Calculated properties

compound	symmetry	case	method	remark	result	experiment
Nb2TiAu2	I4/mmm	-	MACE-MPA-0 (machine-learned potential)	-	energy of formation -0.1 eV/atom	-
ZrGeO4	Cmmm	-0.8% biaxial strain in the (010) plane	SevenNet-0 (machine-learned potential)	-	energy relative to the unstrained cell 2.587 meV/atom; mean in-plane stress, positive in tension -4.580 GPa	-
Ba10InGa	I4/mmm	-	MACE-MPA-0 (machine-learned potential)	-	energy of formation -0.1 eV/atom	-
RbOsF6	R-3m, No. 166	-	RS-DDH	-	calculated band gap 6.4 eV	-
Si-III	-	uniaxial strain ε = +1.2% along [111]	DFT-r2SCAN	without LO-TO splitting	top optical phonon 452 cm-1	unstrained Si (Fd-3m): highest zone-centre phonon 520 cm⁻¹ (Raman scattering)
L12 TaCo3	-	-	PET-MAD-S 1.6 (machine-learned potential)	without LO-TO splitting	top optical phonon 262 cm-1	-
rhombohedral La2MnNiO6	R-3	-	HISS	-	net moment 0.5 μB/atom	La2MnNiO6 (P21/c): saturation moment per atom 0.424 μB (polycrystal, magnetisation at 5 K and 5 T)
Al4PAsSb2	P-4m2, No. 115	-	r2SCAN-L	-	energy of formation -0.4 eV/atom	-
TiMo5RuAg	Pmm2, No. 25	-	PET-MAD-S 1.6 (machine-learned potential)	-	shear modulus (Hill average) 78.19 GPa; Young's modulus (Hill average) 205.9 GPa; Poisson's ratio (Hill average) 0.317; longitudinal speed of sound in a polycrystal 5.425 km/s; transverse speed of sound in a polycrystal 2.811 km/s; elastic Debye temperature 376.1 K	-
CaCu2SiS4	I-42m, No. 121	uniaxial strain ε = +1.6% along [100]	r2SCAN+D3(BJ)	-	static permittivity 10	-
SrCaSn2Te3S	Pm, No. 6	-	PET-OMat-S (machine-learned potential)	-	transverse speed of sound in a polycrystal 1.904 km/s; elastic Debye temperature 195.5 K	-
Ga2AlPSb2	Imm2, No. 44	-	PET-OMAD-S (machine-learned potential)	-	elastic Debye temperature 286.2 K	-
Sn3Pb5O12	P1, No. 1	-	DFT-r2SCAN	-	lattice constant a 5.545 Å; lattice constant b 7.532 Å; lattice constant c 7.752 Å; density 8.838 g/cm³; mean distance to the nearest neighbour 2.120 Å; shortest distance from O to its first shell of neighbours 2.009 Å	-
Be2Zn3S3Se2	R3m, No. 160	-	DFT-r2SCAN	-	lowest optical phonon at the zone centre (negative if imaginary) 48.90 cm⁻¹; mean lattice thermal conductivity at 300 K 16.75 W/(m K); lattice thermal conductivity across the c axis at 300 K 19.46 W/(m K); mean lattice thermal conductivity at 300 K with a single isotope of each element 17.96 W/(m K)	-
ZrNbCB	P4/mmm, No. 123	-	DFT-HSE06	-	density of states within about 0.2 eV of the Fermi level 0.160 states/eV per atom; mean Fermi velocity 5.216 10⁵ m/s	-
BaAg2GeSSe3	P1, No. 1	uniaxial strain ε = +2% along [100]	DFT-PBEsol	without LO-TO splitting	top optical phonon 354 cm-1	-